Calculated properties

Calculations on Zn2HgSeTe2 in P3m1 with Stillinger-Weber (force field) yield a frequency of the lowest Γ-point optical mode (negative values denote imaginary frequencies) of 41.13 cm⁻¹.
With PBE, we obtain for CuAl3 in R-3m, No. 166 (+1.5% biaxial strain in the (11-20) plane, other dimensions held) a mean nearest-neighbor separation of 2.681 Å, a distance from copper to the closest atom in its first coordination shell of 2.630 Å and a longest Cu–neighbour distance in the first coordination sphere of 2.865 Å.
Calculations on Ge2SbGaTe5 in P3m1, No. 156 (-0.8% biaxial strain in the (0001) plane) with rev-vdW-DF2 yield an electronic density of states near the Fermi level (within about 0.2 eV) of 0.319 states/eV per atom, a strain energy of 0.854 meV/atom and a mean in-plane normal stress in the tension-positive convention of -0.559 GPa.
Calculations on a 2D form of WSSe with PBEsol (remark: doubtful) yield a conduction band minimum below the vacuum level of 3.48 eV.
With PBE, we obtain for A15 Cr3Ge (-2% biaxial strain in the (001) plane) a density ρ of 8.099 g/cm³, a mean nearest-neighbor separation of 2.327 Å, a distance from chromium to the closest atom in its first coordination shell of 2.236 Å, a longest Cr–neighbour distance in the first coordination sphere of 2.817 Å and an εzz (z normal to the (001) plane) of 1.272 %. In the lab, unstrained Cr3Ge (cubic, Pm-3n) shows a density of 7.28 g/cm³.
Calculations on L21 TiFe2Sn (-2.4% biaxial strain in the (001) plane) with PBEsol (remark: without LO-TO splitting) yield a maximum zone-center phonon frequency (no LO-TO splitting) of 293 cm⁻¹.
Calculations on SrZrO3 in R3m, No. 160 with PBE yield a cell volume per atom of 14.5 Å³/atom. Experimentally, SrZrO3 (Pnma) has a volume of 13.79 Å³/atom (diffraction).
With PBE, we obtain for Zr2TaNbN4 in P-6m2, No. 187 (+0.75% biaxial strain in the (11-20) plane) an εzz (z normal to the (11-20) plane) of -0.459 %.